Computed values

We ran DFT-PBEsol on D022 Mn$_3$Ga and found that its density of states N(E) averaged over approximately E$_F$ ± 0.4 eV is 0.854 states/eV per atom, its spin polarisation in the vicinity of the Fermi level is -43.65 % and its largest single-site spin moment (m$_{max}$) is 2.487 μB. When Mn3Ga (I4/mmm) is measured, the ordered moment is 3 μB (powder, for Mn, neutron diffraction).